{"formula": "Cu2ZrSe2S", "sg": "No. 12", "xc": "r2SCAN", "Pugh ratio (K/G)": 2.24, "compressional wave velocity [km s⁻¹]": 3.83, "v_t [km s⁻¹]": 2.03, "mean acoustic wave velocity [km s⁻¹]": 2.26, "Debye characteristic temperature [K]": 245, "amorphous limit of the lattice thermal conductivity [W/m·K]": 0.58}
{"formula": "Pd2AuBi", "sg": "No. 225", "xc": "r2SCAN", "remark": "metallic, and in good metals electrons carry most of the heat", "Pugh ratio (K/G)": 5.99, "compressional wave velocity [km s⁻¹]": 3.39, "v_t [km s⁻¹]": 1.25, "mean acoustic wave velocity [km s⁻¹]": 1.42, "Debye characteristic temperature [K]": 161, "amorphous limit of the lattice thermal conductivity [W/m·K]": 0.47}
{"formula": "SrY4Al5", "sg": "P4/mmm", "xc": "r2SCAN", "remark": "metallic, and in good metals electrons carry most of the heat", "Pugh ratio (K/G)": 1.67, "compressional wave velocity [km s⁻¹]": 5.08, "v_t [km s⁻¹]": 2.93, "mean acoustic wave velocity [km s⁻¹]": 3.25, "Debye characteristic temperature [K]": 333, "amorphous limit of the lattice thermal conductivity [W/m·K]": 0.72}
{"formula": "pyrargyrite (silver thioantimonite)", "xc": "r2SCAN+rVV10", "Pugh ratio (K/G)": 5.36, "compressional wave velocity [km s⁻¹]": 2.77, "v_t [km s⁻¹]": 1.07, "mean acoustic wave velocity [km s⁻¹]": 1.21, "Debye characteristic temperature [K]": 129, "amorphous limit of the lattice thermal conductivity [W/m·K]": 0.35}
{"formula": "NaZn2(HPO4)(PO4)", "sg": "No. 2", "xc": "r2SCAN", "Pugh ratio (K/G)": 2.11, "compressional wave velocity [km s⁻¹]": 4.82, "v_t [km s⁻¹]": 2.60, "mean acoustic wave velocity [km s⁻¹]": 2.90, "Debye characteristic temperature [K]": 369, "amorphous limit of the lattice thermal conductivity [W/m·K]": 1.0}
{"formula": "ordered NiGa0.75Al0.25", "sg": "No. 146", "xc": "r2SCAN", "remark": "metallic, and in good metals electrons carry most of the heat", "Pugh ratio (K/G)": 2.22, "compressional wave velocity [km s⁻¹]": 5.77, "v_t [km s⁻¹]": 3.06, "mean acoustic wave velocity [km s⁻¹]": 3.42, "Debye characteristic temperature [K]": 443, "amorphous limit of the lattice thermal conductivity [W/m·K]": 1.3}
{"formula": "Ba6Mn5O15", "sg": "No. 155", "xc": "r2SCAN+U", "Pugh ratio (K/G)": 2.08, "compressional wave velocity [km s⁻¹]": 5.39, "v_t [km s⁻¹]": 2.91, "mean acoustic wave velocity [km s⁻¹]": 3.25, "Debye characteristic temperature [K]": 397, "amorphous limit of the lattice thermal conductivity [W/m·K]": 1.0}
{"formula": "Ho5Ir2", "sg": "No. 15", "xc": "r2SCAN", "remark": "metallic, and in good metals electrons carry most of the heat", "Pugh ratio (K/G)": 2.98, "compressional wave velocity [km s⁻¹]": 3.11, "v_t [km s⁻¹]": 1.50, "mean acoustic wave velocity [km s⁻¹]": 1.69, "Debye characteristic temperature [K]": 171, "amorphous limit of the lattice thermal conductivity [W/m·K]": 0.39}
{"formula": "CBTSe", "sg": "No. 40", "xc": "r2SCAN+rVV10", "Pugh ratio (K/G)": 1.93, "compressional wave velocity [km s⁻¹]": 3.65, "v_t [km s⁻¹]": 2.02, "mean acoustic wave velocity [km s⁻¹]": 2.25, "Debye characteristic temperature [K]": 226, "amorphous limit of the lattice thermal conductivity [W/m·K]": 0.49, "experimental value": "Debye temperature = 219.4 K (polycrystal, calorimetric, T^3 term of low-temperature heat capacity)"}
{"formula": "Ga4SnS7", "sg": "Pmn21", "xc": "r2SCAN", "Pugh ratio (K/G)": 1.34, "compressional wave velocity [km s⁻¹]": 3.83, "v_t [km s⁻¹]": 2.34, "mean acoustic wave velocity [km s⁻¹]": 2.59, "Debye characteristic temperature [K]": 268, "amorphous limit of the lattice thermal conductivity [W/m·K]": 0.57}
{"formula": "C7H17NaO10", "sg": "No. 4", "xc": "r2SCAN+rVV10", "Pugh ratio (K/G)": 2.43, "compressional wave velocity [km s⁻¹]": 4.73, "v_t [km s⁻¹]": 2.44, "mean acoustic wave velocity [km s⁻¹]": 2.73, "Debye characteristic temperature [K]": 406, "amorphous limit of the lattice thermal conductivity [W/m·K]": 1.3}
{"formula": "Fe4RuAl5", "sg": "P4/mmm", "xc": "r2SCAN", "remark": "metallic, and in good metals electrons carry most of the heat", "Pugh ratio (K/G)": 1.45, "compressional wave velocity [km s⁻¹]": 6.85, "v_t [km s⁻¹]": 4.11, "mean acoustic wave velocity [km s⁻¹]": 4.54, "Debye characteristic temperature [K]": 579, "amorphous limit of the lattice thermal conductivity [W/m·K]": 1.5}
{"formula": "FeRuP", "sg": "No. 62", "xc": "r2SCAN", "remark": "metallic, and in good metals electrons carry most of the heat", "Pugh ratio (K/G)": 2.03, "compressional wave velocity [km s⁻¹]": 6.35, "v_t [km s⁻¹]": 3.46, "mean acoustic wave velocity [km s⁻¹]": 3.86, "Debye characteristic temperature [K]": 505, "amorphous limit of the lattice thermal conductivity [W/m·K]": 1.4}
{"formula": "osmium trioxide difluoride", "sg": "No. 14", "xc": "r2SCAN+rVV10", "Pugh ratio (K/G)": 1.39, "compressional wave velocity [km s⁻¹]": 2.78, "v_t [km s⁻¹]": 1.68, "mean acoustic wave velocity [km s⁻¹]": 1.86, "Debye characteristic temperature [K]": 237, "amorphous limit of the lattice thermal conductivity [W/m·K]": 0.63}
{"formula": "SrV2O5", "sg": "No. 59", "xc": "r2SCAN+U", "Pugh ratio (K/G)": 1.55, "compressional wave velocity [km s⁻¹]": 5.60, "v_t [km s⁻¹]": 3.30, "mean acoustic wave velocity [km s⁻¹]": 3.65, "Debye characteristic temperature [K]": 459, "amorphous limit of the lattice thermal conductivity [W/m·K]": 1.2}
{"formula": "ordered Zr4.5Ti0.5In", "sg": "No. 123", "xc": "r2SCAN", "remark": "metallic, and in good metals electrons carry most of the heat", "Pugh ratio (K/G)": 2.03, "compressional wave velocity [km s⁻¹]": 4.89, "v_t [km s⁻¹]": 2.67, "mean acoustic wave velocity [km s⁻¹]": 2.98, "Debye characteristic temperature [K]": 315, "amorphous limit of the lattice thermal conductivity [W/m·K]": 0.72}